First-principles data

Formula; Symmetry; Case; Method; Remark; Result; lab value
BaAg2GeSe2Te2; Fmm2, #42; -; r²SCAN; -; calculated E_g^dir 0.372 eV; -
TiSi4C5; R3m, #160; uniaxial strain ∥ [1-100]: -1%; GFN1-xTB (tight binding); -; calculated E_g^dir 0.847 eV; -
tungsten ditelluride (WTe2); P-6m2, #187; (0001) plane strained biaxially by -0.5%; TASK; -; calculated bandgap 1.22 eV; WTe2 (1T', 6-layer polytype): band gap 0.06 eV (quantum spin Hall monolayer on bilayer graphene/6H-SiC, scanning tunneling spectroscopy)
xenotime-type lutetium phosphate; -; -; HSE06; -; calculated bandgap 8.01 eV; band gap 8.27 eV (approximate value)
CsMoBr6; R-3m, #166; -; AM05; -; largest local spin magnetic moment μ_spin 0.832 μB; -
Hf4ZrS9Te; P3m1, #156; (0001) plane strained biaxially by -1%; SCAN+rVV10; -; mean density of states in a window of roughly ±0.4 eV centred on E_F 0.166 states/eV per atom; -
Hf2Ta3N4; P-3m1, #164; -; r²SCAN; -; mean density of states in a window of roughly ±0.2 eV centred on E_F 0.292 states/eV per atom; -
RbLi2YCl6; R-3, #148; -; HSE06; doubtful; hole effective mass m_h* harmonically averaged over directions 1.434 m0; -
tin dioxide (SnO2); C2/m, #12; -; PBEsol; -; mean atomic volume 12.9 Å³/atom; SnO2 (P42/mnm): volume 11.92 Å³/atom (diffraction)
Ni3PdPt4Pb4; I4mm, #107; +3% (100) biaxial strain, out-of-plane dimension fixed; BLYP; -; calculated bandgap 0.00 eV; -
Ga3Te2Se2; C2/m, #12; -; PET-OMat-S (machine-learned potential); -; "modulus of rigidity (Hill average) 11.62 GPa; polycrystalline Young's modulus (Hill) 31.10 GPa; polycrystalline Poisson's ratio ν (Hill average) 0.338; speed of sound (longitudinal, polycrystalline) 2.830 km/s; v_t (polycrystal) 1.399 km/s; θ_D from the mean sound velocity 160.2 K"; -
P3Se4; R-3m, #166; -; SOGGA; -; mean density of states in a window of roughly ±0.2 eV centred on E_F 0.428 states/eV per atom; -
K2BaIrO4; I-4m2; +2% biaxial strain in the (001) plane; HSE06; -; "a 6.453 angstrom; c-axis lattice parameter 7.028 angstrom; ρ_calc 5.353 g cm⁻³; avg. NN distance r_NN 2.252 angstrom; shortest bond length from Ba to its first coordination sphere 2.903 angstrom; maximum distance from Ba to its first-shell neighbors 2.904 angstrom"; -
α-PbO2-type germanium dioxide; -; (010) plane strained biaxially by -2%; rigid-ion Morse (force field); -; mean atomic volume 9.1 Å³/atom; unstrained GeO2 (P42/mnm): volume 9.23 Å³/atom (diffraction)
Zr6AlCrO2; Amm2, #38; P = 8 GPa; r²SCAN; -; mean density of states in a window of roughly ±0.2 eV centred on E_F 0.653 states/eV per atom; -
Cs3NbO8; I-42m; -; r²SCAN; -; mean atomic volume 19.1 Å³/atom; -